We ran MACE-MPA-0+D3(BJ) (machine-learned potential) on ordered Mg2Zr0.5Ti0.5O4 [C2/m] and found that its compression modulus is 157 GPa.
We ran GGA-PBEsol on intermetallic Li2AuSn [F-43m] and found that its compression modulus is 66 GPa.
We ran revPBE+D3(BJ) on the indium telluride InTe [P63/mmc] and found that its compression modulus is 27 GPa. In experiments on InTe (I4/mcm), the bulk modulus is 28.7 GPa (high-pressure diffraction).
When W3Re [P2/m] is calculated with PET-MAD-S 1.6 (machine-learned potential), the compression modulus is 243 GPa.
We ran GGA-PBEsol on ordered Ge0.125Si0.875 [Pm] (with the lattice vectors of PbSi7) and found that its compression modulus is 64 GPa.
When ordered AlAs0.75Sb0.25 [Cm] is calculated with MACE-MPA-0 (machine-learned potential), the compression modulus is 71 GPa.
When intermetallic Co2AgCu [P-6m2] is calculated with PET-OMat-S (machine-learned potential), the compression modulus is 143 GPa.
When the gallium aluminum arsenide GaAl2As3 [P3m1] is calculated with GFN1-xTB (tight binding), the compression modulus is 63 GPa.
We ran PET-OMat-S (machine-learned potential) on intermetallic PtNi6Al [P4/mmm] and found that its compression modulus is 195 GPa.
When Mg3SSeTe [P3m1] is calculated with PET-OMat-S+D3(BJ) (machine-learned potential), the compression modulus is 46 GPa.
We ran MACE-MPA-0 (machine-learned potential) on ordered W0.25Mo0.75N [P-6m2] and found that its compression modulus is 429 GPa.
When the tin telluride SnTe [R-3m] (with the lattice vectors of GeTe) is calculated with LDA, the compression modulus is 98 GPa. As measured, unstrained SnTe (cubic, Fm-3m) has a bulk modulus of 45.7 GPa (single crystal, 80 K, from single-crystal elastic constants).
When intermetallic AuMgPt4 [P-6] is calculated with SevenNet-0 (machine-learned potential), the compression modulus is 182 GPa.
When ordered AlAs0.5Sb0.5 [P-4m2] is calculated with PET-MAD-S 1.6 (machine-learned potential), the compression modulus is 62 GPa.
We ran MACE-MPA-0 (machine-learned potential) on Mg2Zn3Se5 [R3m] and found that its compression modulus is 52 GPa.
When Hf4CN3 [Pm-3m] is calculated with PET-MAD-S 1.6 (machine-learned potential), the compression modulus is 247 GPa.
We ran SevenNet-0 (machine-learned potential) on intermetallic CoCuIn2 [P4/mmm] (remark: not the ground state; doubtful: it relaxed to a cell whose proportions differ from the given one's by over 8%) and found that its compression modulus is 112 GPa.
We ran PET-OMAD-S (machine-learned potential) on ordered In0.25Sc0.75N [Cmmm] and found that its compression modulus is 197 GPa.
We ran LDA on ZrPI [P3m1] and found that its compression modulus is 35 GPa.
We ran PBE+D3(BJ) on Au [Fm-3m] and found that its compression modulus is 161 GPa. Measurements on it find a bulk modulus of 166 GPa (fcc).
When intermetallic TaRuCoAl [P4mm] is calculated with PET-OMat-S (machine-learned potential), the compression modulus is 200 GPa.
When intermetallic Li2Sr [Fd-3m] is calculated with PET-OMat-S (machine-learned potential), the compression modulus is 13 GPa.
We ran GGA-PBE on the scandium aluminum oxide ScAlO3 [R3c] and found that its compression modulus is 179 GPa. Experimentally, ScAlO3 (Pnma) has a bulk modulus of 218 GPa (isothermal equation of state from diffraction to 5.2 GPa).
When β-Co is calculated with GGA-PBE, the compression modulus is 222 GPa. As measured, it has a bulk modulus of 182 GPa (300 K).
When ordered AlP0.5As0.25Sb0.25 [Pm] is calculated with r²SCAN, the compression modulus is 75 GPa.
When In3P2Sb [Imm2] is calculated with PET-OMat-S (machine-learned potential), the compression modulus is 49 GPa.
We ran PET-OMat-S (machine-learned potential) on intermetallic TiNbCo4 [F-43m] and found that its compression modulus is 196 GPa.
When hexagonal BaCl2 is calculated with PBE+D3(BJ), the compression modulus is 36 GPa. Experiment gives BaCl2 (Pnma) a bulk modulus of 47.2 GPa.
We ran PET-OMAD-S (machine-learned potential) on TiSiC2 [P63mc] and found that its compression modulus is 179 GPa.
When the zirconium tin sulfide ZrSnS4 [P2/m] is calculated with PET-MAD-S 1.6+D3(BJ) (machine-learned potential), the compression modulus is 35 GPa.
We ran MACE-MPA-0 (machine-learned potential) on the platinum palladium nickel silicide PtPd2NiSi4 [P4mm] and found that its compression modulus is 168 GPa.
We ran PET-MAD-S 1.6+D3(BJ) (machine-learned potential) on the ruthenium phosphide RuP2 [Pnnm] (with the lattice vectors of FeP2) and found that its compression modulus is 428 GPa.